DFT results

As measured, Mn3WO6 (Ni3TeO6-type, R3) has an ordered moment of 4.4 μB (for Mn, 5 K, neutron powder diffraction). We ran M05-2X on Mn3WO6 in R-3, no. 148 (remark: not the ground state) and found that its calculated largest gap near EF is 6.013 eV, its calculated E_LUMO − E_HOMO is 6.013 eV and its maximum atom-resolved spin moment is 4.573 Bohr magnetons.

When Tl at the Al position (site 3 of 3) in InGaAl3Sb5 in P1, no. 1 (site fraction 1/9) is calculated with HSE06, the calculated largest gap near EF is 1.062 eV and the calculated E_LUMO − E_HOMO is 1.062 eV.